DFT results

crystal  symmetry  case  method  remark  computed largest spacing between adjacent energy levels near the Fermi level [eV]  computed E<sub>gap</sub> (HOMO-LUMO) [eV]  observed
AlInN<sub>2</sub>  P3m1, no. 156  neutral O in an interstitial position, periodic cell with 36 atoms  GGA-PBEsol  -  1.026  1.026  Al0.5In0.5N (alloy, wurtzite, P63mc): optical gap 2.56 eV (film, sputtered on sapphire, degenerate n-type 10^20-10^21 cm-3, Burstein-Moss shifted)
NiO  R-3m  Cu substituting for Ni, 1 in 14  GGA-PBEsol  -  0.259  0.000  undoped NiO (R-3m): band gap 4.0 eV (powder, O K-edge x-ray emission and absorption)
cubic CsO4Cl  F-43m  -  HSE06@PBE  -  7.180  7.180  -
ilmenite-type MnNiO<sub>3</sub>  -  -  PW91  not the ground state  0.258  0.258  MnNiO3 (rhombohedral, R-3): band gap 2.2 eV (nanostructure, UV-visible absorption)
SnGe4STe4  Cm  Bi substituting for Te (site 4 of 4), 1 in 12  revTPSS  -  0.419  0.000  -
t-hafnium(IV) oxide  -  neutral O vacancy, periodic cell with 24 atoms  PW91  -  2.765  1.388  undoped HfO2 (phase not stated): band gap 5.9 eV
BaO<sub>8</sub>PbS<sub>2</sub>  Pmc2<sub>1</sub>, no. 26  neutral Pb on the S site (site 1 of 2), periodic cell with 24 atoms  PBE0@PBE  doubtful: the cell, or its vacuum, may be too small for this result  3.263  3.263  -
CuPt-ordered AsGa<sub>2</sub>P  -  neutral Ga vacancy (next to 1 As and 3 P), periodic cell with 28 atoms  r²SCAN  -  1.541  0.000  undoped AsGa2P (alloy, F-43m): band gap 2.0 eV (300 K)